RbFeCl₃ in Pm-3m / PBEsol+DMFT / largest lasting magnetic moment of any d shell in the paramagnetic regime 3.854 μB / highest instantaneous on-site magnetic moment of the d electrons 3.873 μB
Ni₄P₂O₉ in Pnma / r2SCAN (remark: without LO-TO splitting) / top zone-centre optical mode 1233 cm⁻¹
La2STeH2 in P-3m1, +3% uniaxial strain along [1-100], other dimensions held / HSE06 / calculated band gap 2.5 eV
NbWGe₂Si₂ in C2/m, +0.8% equibiaxial strain in (001) / LDA / mean atomic volume 15 Å3/atom
LuNb₂Al₄ in I4/mmm / HSEsol / lowest optical phonon frequency at Γ (imaginary shown as negative) 99.91 cm⁻¹
CoFeAs in F-43m / r²SCAN+SOC (remark: doubtful) / net spin moment 1.1 μB/atom
Nb₃SnGe₅ in C2, using the V₃SnGe₅ cell parameters / PBEsol / electronic DOS in a window of about ±0.2 eV centered on the Fermi energy 0.400 states/eV per atom
cesium hexafluoroiodate(V) in R-3m / HSE06 / calculated density 3.600 g/cm³ / length of lattice vector a 5.965 angstrom / c-axis length 16.78 angstrom
ordered InAs₀.₅Sb₀.₅ in R3m / LAK / calculated band gap 0.0 eV [measured: InAs0.5Sb0.5 (alloy, zinc blende, F-43m): band gap 0.11 eV (film, 5 K, magneto-infrared transmission)]
In₃Ga₃P₂As₄ in P3m1 / PBEsol / C44 27.86 GPa / Poisson's ratio (Voigt–Reuss–Hill average) 0.275 / empirically estimated Vickers hardness 5.095 GPa / longitudinal sound velocity v_l (polycrystalline) 4.585 km/s / polycrystalline transverse sound velocity 2.556 km/s / Θ_D (elastic) 291.6 K
BaAgCuAs₂ in P4/nmm / PBEsol / C33 117.7 GPa / C44 53.28 GPa / Poisson's ratio (Voigt–Reuss–Hill average) 0.291 / longitudinal sound velocity v_l (polycrystalline) 4.140 km/s / polycrystalline transverse sound velocity 2.249 km/s / Θ_D (elastic) 272.5 K
PdPtFe₆ in P-6m2 / rev-vdW-DF2 / electronic DOS in a window of about ±0.2 eV centered on the Fermi energy 1.341 states/eV per atom / spin polarisation in the vicinity of the Fermi level -77.23 % / largest atomic spin magnetic moment 2.719 μB
LaOs₂Ge₂ in I4/mmm / HSE06 / formation energy -0.5 eV per atom
Sb₂AsTe₂ in C2/m / rev-vdW-DF2 / mean atomic volume 30 Å3/atom
HfSn₃S₆Se₂ in P3m1, -1.5% equibiaxial strain in (10-10) / r²SCAN+D3(BJ) / ΔE vs. the undeformed cell 3.189 meV/atom / mean biaxial stress (tension positive) -1.405 GPa
HfTi₂Pt₄Sb₄ in C2 / HSE06 / mean atomic volume 22 Å3/atom